Computed values

- tetragonal YRu2Si2 in I4/mmm: PET-OMAD-S (machine-learned potential) (remark: without LO-TO splitting) highest Γ-point phonon frequency 393 cm⁻¹
- InAl3N2As2 in P-4m2: PBEsol (remark: without LO-TO splitting) highest Γ-point phonon frequency 598 cm⁻¹
- hexagonal KZnSb in P63/mmc: PET-OMAD-S (machine-learned potential) (remark: without LO-TO splitting) highest Γ-point phonon frequency 207 cm⁻¹
- L10 PtZn in P4/mmm, at 5 GPa: optB88-vdW (remark: without LO-TO splitting) highest Γ-point phonon frequency 204 cm⁻¹
- K2S in Fm-3m: PBEsol (remark: without LO-TO splitting) highest Γ-point phonon frequency 166 cm⁻¹
- tetragonal RuNiGe2 in P4/mmm: PET-OMat-S (machine-learned potential) (remark: without LO-TO splitting) highest Γ-point phonon frequency 247 cm⁻¹
- C in Fd-3m, at 12 GPa: PBE (remark: without LO-TO splitting) highest Γ-point phonon frequency 1328 cm⁻¹ [lab value: C (diamond, Fd-3m) at ambient pressure: highest zone-centre phonon 1332 cm⁻¹ (single crystal, Raman)]
- trigonal YGaN2 in P3m1: LDA (remark: without LO-TO splitting) highest Γ-point phonon frequency 649 cm⁻¹
- tetragonal TiNbCN in I41md: PBEsol (remark: without LO-TO splitting) highest Γ-point phonon frequency 667 cm⁻¹
- tetragonal CSi3 in P-4m2: PBEsol (remark: without LO-TO splitting) highest Γ-point phonon frequency 625 cm⁻¹
- cubic Ni3Pb in Pm-3m: PET-OMAD-S (machine-learned potential) (remark: without LO-TO splitting) highest Γ-point phonon frequency 227 cm⁻¹
- F2Pb in Fm-3m: PET-OMAD-S (machine-learned potential) (remark: without LO-TO splitting) highest Γ-point phonon frequency 239 cm⁻¹ [lab value: highest zone-centre phonon 257 cm⁻¹ (300 K, Raman scattering)]
- cubic CaAuP in F-43m: PBEsol (remark: without LO-TO splitting) highest Γ-point phonon frequency 231 cm⁻¹
- Cd2BeSeTe2 in I-4m2: PBEsol (remark: without LO-TO splitting) highest Γ-point phonon frequency 451 cm⁻¹
- Hf2ZrTiN4 in P4mm: SevenNet-l3i5 (machine-learned potential) (remark: without LO-TO splitting) highest Γ-point phonon frequency 577 cm⁻¹
- rhombohedral ordered Mg0.5Zn0.5O in R-3m, +1.5% equibiaxial strain in (11-20): PBEsol (remark: without LO-TO splitting) highest Γ-point phonon frequency 522 cm⁻¹
- pyrite-type RuS2 in Pa-3: PET-OMAD-S (machine-learned potential) (remark: without LO-TO splitting) highest Γ-point phonon frequency 421 cm⁻¹
- cubic TiC: r2SCAN (remark: without LO-TO splitting) highest Γ-point phonon frequency 510 cm⁻¹
- cubic LiAg in Pm-3m, using the MgAg cell parameters: r2SCAN (remark: without LO-TO splitting) highest Γ-point phonon frequency 254 cm⁻¹
- cubic ZrC, at a pressure of 16 GPa: PET-OMAD-S (machine-learned potential) (remark: without LO-TO splitting) highest Γ-point phonon frequency 474 cm⁻¹ [lab value: ZrC (Fm-3m) at ambient pressure: zone-centre TO phonon 13 THz (zone-centre optical mode, TO and LO not distinguished)]
- NaInO2 in R-3m, -0.5% uniaxial strain along [0001]: PBEsol (remark: without LO-TO splitting) highest Γ-point phonon frequency 475 cm⁻¹
- NiIn2 in I4/mcm: PBEsol (remark: without LO-TO splitting) highest Γ-point phonon frequency 207 cm⁻¹
- rhombohedral TiMoN in R3m: PBEsol (remark: without LO-TO splitting) highest Γ-point phonon frequency 601 cm⁻¹
- tetragonal AgAl3 in I4/mmm: PET-OMAD-S (machine-learned potential) (remark: without LO-TO splitting) highest Γ-point phonon frequency 276 cm⁻¹
- antifluorite Mg2Si, -0.75% equibiaxial strain in (001): PBEsol+D3(BJ) (remark: without LO-TO splitting) highest Γ-point phonon frequency 312 cm⁻¹ [lab value: unstrained Mg2Si (Fm-3m): highest zone-centre phonon 267 cm⁻¹ (at 300 K)]
- tetragonal TiAlCu2 in P4mm: MACE-MPA-0 (machine-learned potential) (remark: without LO-TO splitting) highest Γ-point phonon frequency 293 cm⁻¹
- zincblende AlAs in F-43m, [001] axis strained by +4.5%, remaining dimensions unchanged: LDA (remark: without LO-TO splitting) highest Γ-point phonon frequency 346 cm⁻¹ [lab value: unstrained AlAs (zinc blende, F-43m): highest zone-centre phonon 363 cm⁻¹ (Raman)]
- rocksalt ZnO in Fm-3m: LDA (remark: without LO-TO splitting) highest Γ-point phonon frequency 251 cm⁻¹ [lab value: ZnO (P63mc): highest zone-centre phonon 551.7 cm⁻¹ (single crystal, 10 K, inelastic neutron scattering)]
- chalcopyrite LiGaTe2: PET-OMAD-S (machine-learned potential) (remark: without LO-TO splitting) highest Γ-point phonon frequency 325 cm⁻¹ [lab value: highest zone-centre phonon 340 cm⁻¹ (Raman and infrared spectra)]
- TaVN in P3m1: PET-OMat-S (machine-learned potential) (remark: without LO-TO splitting) highest Γ-point phonon frequency 556 cm⁻¹
- RbO3Br in R3m, +0.5% biaxial strain in the (0001) plane: PBEsol (remark: without LO-TO splitting) highest Γ-point phonon frequency 772 cm⁻¹
- CdO in Fm-3m: SevenNet-0 (machine-learned potential) (remark: without LO-TO splitting) highest Γ-point phonon frequency 238 cm⁻¹ [lab value: highest zone-centre phonon 262 cm⁻¹ (rocksalt, infrared measurements)]